Calculated properties

Within r²SCAN, cubic perovskite FeO₃Sr is found to have a crystal density of 5.674 g/cc, an average nearest-neighbor distance ⟨d_NN⟩ of 2.072 Å, a lattice parameter a of 3.827 Å and a mean distance d_avg of the 12 nearest atoms from the Sr site of 2.706 Å. In experiments on FeO3Sr (Pm-3m), the density is 5.488 g/cm³ (perovskite, from unit-cell volume) and a = 3.869 Å (perovskite type).

HgCN2 [P21/c] (+3% biaxial strain in the (010) plane) was studied in rVV10 (remark: without LO-TO splitting), where its ω_max(Γ) equals 2035 cm-1.

Within BLYP, zinc-blende BP [F-43m] (-1.2% uniaxial strain along [001]) is found to have a volume per atom of 12.1 Å³/atom. When unstrained BP (F-43m) is measured, the volume is 11.77 Å³/atom (diffraction).

WC-type TeZr was studied in PET-OMAD-S (machine-learned potential), where its volume per atom equals 23.4 Å³/atom. When TeZr (P-6m2) is measured, the volume is 23.63 Å³/atom (diffraction).

Sr2BiSb2 [Immm] was studied in MACE-MPA-0 (machine-learned potential), where its lowest optical-branch frequency at the BZ center (negative for an imaginary mode) equals 53.34 cm-1.

Cd₂Cs₄S₃Se [Cm, No. 8] was studied in r2SCAN+D3(BJ)-ATM, where its effective mass of electrons equals 0.30 m₀.

AgSeTl [Pnma, No. 62] was studied in r²SCAN, where its lowest optical-branch frequency at the BZ center (negative for an imaginary mode) equals 22.43 cm-1.

Within MS-B86bl, BeMg₃Se₄ [I4̄2m, No. 121] is found to have a volume per atom of 24.4 Å³/atom.